β-NaS (No. 194) by SOGGA11-X → volume 23 Å³/atom; vs lab value: NaS (R-3m): volume 26.23 Å³/atom (diffraction)
ordered Sc0.5Al0.5N (No. 166), at 4 GPa by LAK → volume 10 Å³/atom
HfZr2WN4 (Pmm2) by PBEsol → volume 11 Å³/atom
In4GaP4Sb (Imm2), at 3 GPa by r2SCAN → volume 25 Å³/atom
WPtGe (No. 129) by PET-OMat-S (machine-learned potential) → volume 17 Å³/atom
Pd2CuAl3 (No. 164) by HSE06 → volume 14 Å³/atom
Na2CuPS4 (I-4) by r2SCAN → volume 21 Å³/atom
Ta4CN (No. 12) by SevenNet-0 (machine-learned potential) → volume 14 Å³/atom